DFT results

When ordered Si0.5Ge0.5 (space group Cm) is calculated with GFN1-xTB (tight binding), the transverse speed of sound in a polycrystal is 3.306 km/s and the elastic Debye temperature is 385.2 K.
When Al2 In1 N4 Y1 (space group P-42m) (+1% biaxial strain in the (110) plane) is calculated with PBEsol, the electron effective mass is 0.21 m_e.
When Ag1 Cr1 O2 (space group C2/m) (-1% biaxial strain in the (100) plane) is calculated with PBEsol, the longest distance from Ag to its first shell of neighbours is 2.087 Å and the strain normal to the (100) plane is 1.090 %.
We ran LDA on Ag1 Al1 Co2 (space group P-6m2) and found that its magnetic moment is 0.4 μB/atom.
Measurements on ZnSe (P63mc) find a = 4, c = 6.54 Å (wurtzite, 300 K) and a density of 5.28 g/cm³ (wurtzite). When wurtzite ZnSe (space group P6_3mc) is calculated with PBEsol, the lattice constant a is 3.974 Å, the lattice constant c is 6.530 Å, the density is 5.369 g/cm³ and the mean distance to the nearest neighbour is 2.437 Å.
We ran PET-OMAD-S+D3(BJ) (machine-learned potential) on Al4Se3S (space group P3m1) and found that its volume is 23 Å³/atom.
In the lab, RbAuSe (Cmcm) shows a = 6.782, b = 8.332, c = 6.744 Å (diffraction, on the paper's own axes). We ran PBEsol on RbAuSe (space group Cmcm) and found that its lattice constant a is 6.762 Å, its lattice constant b is 8.361 Å, its lattice constant c is 6.788 Å, its density is 6.255 g/cm³, its mean distance to the nearest neighbour is 2.760 Å and its shortest distance from Rb to its first shell of neighbours is 3.434 Å.
We ran PBEsol on C1 N1 Nb1 W1 (space group Pmma) (-1.5% biaxial strain in the (001) plane) and found that its calculated band gap is 0.0 eV.
We ran PBEsol on SrAlGeH (space group P3m1) and found that its hole mass (harmonic mean over directions) is 0.663 m_e, its shear modulus (Hill average) is 42.03 GPa, its Young's modulus (Hill average) is 99.46 GPa, its elastic constant C11 is 144.0 GPa and its elastic constant C12 is 38.59 GPa.
As measured, unstrained HfS2 (1T layered, P-3m1) has a band gap of 2.0 eV. We ran GW (G0W0 from PBE) on CdI2-type HfS2 (+1% biaxial strain in the (0001) plane, other dimensions held) and found that its calculated band gap is 1.9 eV.
We ran GLLB-SC on Al2 Ga1 N4 Sc1 (space group P-42m) (+1.5% shear strain between [001] and [100]) (remark: doubtful) and found that its hole mass (harmonic mean over directions) is 2.304 m_e.
When Cl6 Ge1 Zr1 (space group P-31m) is calculated with LDA, the hole mass (harmonic mean over directions) is 0.861 m_e.
When ordered Sc0.5Ga0.5N (space group R-3m) (-0.5% biaxial strain in the (10-10) plane) is calculated with GW (G0W0 from PBE), the calculated smallest direct gap is 3.748 eV.
When TiVO4 (space group Cmmm) (on the lattice of TiNbO4) is calculated with PBE+rVV10L, the magnetic moment is 0.2 μB/atom.
When Ge1 Hg1 Ir4 Mn2 (space group R-3m) is calculated with PBE, the volume is 15 Å³/atom.
When a nanosheet of Cl1 O1 Ti1 (on the lattice of VOCl) is calculated with PBEsol, the mean distance to the nearest neighbour is 2.087 Å, the height between the outermost atoms is 4.933 Å and the mean distance from the Ti site to its 4 nearest neighbours is 2.014 Å.